In experiments on Co (Fm-3m), the volume is 11.17 Å³/atom (diffraction). With MEAM (force field), we obtain for Co (cobalt) in Fm-3m a mean atomic volume of 11 Å3/atom.
Calculations on Sr4BiSbBr2 in P2/m (periodic 1/1 multilayer) with r²SCAN yield a mean atomic volume of 38 Å3/atom.
Calculations on TiCoRhSi in Cmme (periodic 1/1 multilayer) with PET-OMat-S (machine-learned potential) yield a mean atomic volume of 13 Å3/atom.
Calculations on ordered Ru2Si0.5Ge0.5 in P2_1/c (periodic 2/2 multilayer) with MACE-MPA-0 (machine-learned potential) yield a mean atomic volume of 14 Å3/atom.
With PBEsol, we obtain for HgGeBi2 in I-42d a mean atomic volume of 34 Å3/atom.
With PBEsol, we obtain for ordered Cd0.5Hg0.5Se0.25Te0.75 in P3m1 (periodic 2/2 multilayer) a mean atomic volume of 33 Å3/atom.
With SevenNet-l3i5 (machine-learned potential), we obtain for La2Lu2SiGeO in I4mm (1 + 1 superlattice) a mean atomic volume of 23 Å3/atom.
With r²SCAN+D3(BJ), we obtain for In2H2SeS in P1 (periodic 1/1 multilayer) a mean atomic volume of 23 Å3/atom.